Simulation summary

## β-LaSc3B4O12
LDA results
remark: doubtful: it includes the strain energy of another functional's geometry
ΔHf: -3.39 eV/atom

## cubic RuSe2 in Pa-3
PBEsol results
ΔHf: -0.49 eV/atom
lab value: formation enthalpy = -162.1 kJ/mol (298.15 K, static decomposition pressures)

## tetragonal B2Te5 in I4/m
r2SCAN+D3(BJ) results
remark: doubtful: it includes the strain energy of another functional's geometry
ΔHf: 0.16 eV/atom

## tetragonal CuGaSeTe in P4/mmm
PET-OMAD-S (machine-learned potential) results
ΔHf: -0.14 eV/atom

## hexagonal EuGeSi3O9 in P-6c2
PBE+U results
ΔHf: -3.05 eV/atom

## trigonal Co3V2Si4 in P-3m1
r2SCAN results
remark: doubtful: it includes the strain energy of another functional's geometry
ΔHf: -0.27 eV/atom

## tetragonal CuGeO2 in P4/nmm
r2SCAN results
remark: doubtful: it includes the strain energy of another functional's geometry
ΔHf: -0.77 eV/atom

## Li2TiO3 in Immm
MACE-MPA-0 (machine-learned potential) results
ΔHf: -2.75 eV/atom
lab value: Li2TiO3 (C2/c): formation enthalpy = -1670.7 kJ/mol (298.15 K)

## monoclinic Sc5In2N7 in C2/m
LDA results
remark: doubtful: it includes the strain energy of another functional's geometry
ΔHf: -1.61 eV/atom

## BVSi2 in R3m
PBEsol results
remark: doubtful: it includes the strain energy of another functional's geometry
ΔHf: 0.06 eV/atom

## Ba4CaSn5O15 in P4/mmm
PBE results
remark: doubtful: it includes the strain energy of another functional's geometry
ΔHf: -2.11 eV/atom

## In4Al2B2Sb3As5 in Pm
PBEsol results
ΔHf: 0.06 eV/atom